DFT results

Pd₄Pt₅Zn₄ (I4/m) was studied in r2SCAN meta-GGA, where its calculated band gap E_g equals 0.00 eV.
HfTaCo2H6 (Amm2) was studied in r2SCAN meta-GGA, where its calculated band gap E_g equals 0.00 eV.
F₆ReTl (R3̄m) was studied in HSE06 hybrid DFT, where its calculated band gap E_g equals 1.81 eV.
Within HSE06 hybrid DFT, Be₂F₆KLi (C2/c) is found to have a calculated band gap E_g of 10.08 eV.
brownmillerite Fe₂O₅Sr₂ (Ima2) was studied in HSE06 hybrid DFT, where its calculated band gap E_g equals 3.26 eV. In experiments on Fe2O5Sr2 (Ima2), the band gap is 2.0 eV (film, optical transmission edge).
As₄Ba₈Br₃Cl (R3̄m) was studied in HSE06 hybrid DFT, where its calculated band gap E_g equals 1.74 eV.
MnO₂Ra (P3₁21) was studied in HSE06 hybrid DFT, where its calculated band gap E_g equals 2.27 eV.
Within HSE06 hybrid DFT, Ti2CoRhSb2 (Pm) is found to have a calculated band gap E_g of 1.09 eV.
Within r2SCAN meta-GGA, AgInPt₂ (Cmmm) is found to have a calculated band gap E_g of 0.00 eV.
Within HSE06 hybrid DFT, MgSe₃Si (P2₁/c) is found to have a calculated band gap E_g of 2.77 eV.
Within HSE06 hybrid DFT, AgHgS₂Tl (C2/m) is found to have a calculated band gap E_g of 1.04 eV.
Al₄Au₂Ba₃ (C2/m) was studied in r2SCAN meta-GGA, where its calculated band gap E_g equals 0.00 eV.